Crystal, Symmetry, System, Theory, Cell volume per atom [Å³/atom], lab value
PbTe, P63/mmc, -, GGA-PBEsol, 34, PbTe (Fm-3m): volume = 29.18 Å³/atom (diffraction)
C10H12N2O8S2, P-1, at 0.5 GPa, PET-OMAD-S+D3(BJ) (machine-learned potential), 10, C10H12N2O8S2 (P-1) at ambient pressure: volume = 10.53 Å³/atom (diffraction)